{"compound": "Hg4Se3Te", "space_group": "P3m1", "system": "on the lattice of Cd4Se3Te", "method": "SevenNet-l3i5 (machine-learned potential)", "elastic constant C44 [GPa]": 8.31, "Poisson's ratio (Voigt–Reuss–Hill average)": 0.404, "polycrystalline longitudinal sound velocity [km s⁻¹]": 2.707, "polycrystalline transverse sound velocity [km s⁻¹]": 1.086, "ΘD (elastic) [K]": 115.9}
{"compound": "ordered PbSe₀.₅Te₀.₅", "space_group": "P4mm", "system": "-0.5% uniaxial strain parallel to [001]", "method": "GLLB-SC", "theoretical lowest direct bandgap [eV]": 0.940, "observed": "unstrained PbSe0.5Te0.5 (alloy, Fm-3m): band gap = 0.3 eV (300 K, optical gap)"}
{"compound": "ZrSiC₂", "space_group": "P3m1", "method": "r2SCAN meta-GGA", "lowest zone-center optical phonon frequency (negative if imaginary) [cm^-1]": 20.73, "mean electronic dielectric constant ε∞": 11.54, "directionally averaged long-wavelength refractive index": 3.398}
{"compound": "VFeP₂S₆", "space_group": "C2", "system": "(001) plane strained biaxially by -1%", "method": "DFT-LDA", "largest atomic spin magnetic moment [μ_B]": 2.906}